scheelite-type HfSiO4 in I41/a by DFT-PBE → average volume per atom 10.0 A^3/atom; vs expt.: HfSiO4 (I41/amd): volume 10.73 Å³/atom (diffraction)
GeSiO4 in C2221 by rigid-ion Morse (force field) → average volume per atom 18.5 A^3/atom
wurtzite SiGe by GFN1-xTB (tight binding) → average volume per atom 23.2 A^3/atom
Ge2 Nb1 Si2 Ti3 in Pmmm, #47, +1% [001] uniaxial strain by DFT-r2SCAN → average volume per atom 15.6 A^3/atom
C2 Mo1 Si1 in P3m1, #156, +3% [0001] uniaxial strain by PET-OMat-S (machine-learned potential) → average volume per atom 11.8 A^3/atom
AlN (aluminum nitride) by WC → average volume per atom 10.5 A^3/atom; vs expt.: volume 10.43 Å³/atom (diffraction)
ScTe (scandium monotelluride) in P6₃/mmc, #194, +1% [0001] uniaxial strain by AM05 → average volume per atom 24.7 A^3/atom; vs expt.: unstrained ScTe (P63/mmc): volume 24.71 Å³/atom (293 K, diffraction)
Ga4 S1 Se1 Te2 in P3m1, #156 by PET-OMat-S+D3(BJ) (machine-learned potential) → average volume per atom 26.4 A^3/atom
YTaO₄ (yttrium tantalate) in P2₁, #4 by MACE-MPA-0 (machine-learned potential) → average volume per atom 12.3 A^3/atom; vs expt.: YTaO4 (P2/c): volume 12.22 Å³/atom (diffraction)
Cr1 N2 Ti1 in P4/mmm, #123, +2.4% [001] uniaxial strain by DFT-PBEsol → average volume per atom 9.1 A^3/atom
Hf1 S8 Zr3 in P4/mmm, #123 by DFT-PBEsol → average volume per atom 19.6 A^3/atom
Cd3Zn3SSe5 in P3m1 by DFT-PBEsol → average volume per atom 24.7 A^3/atom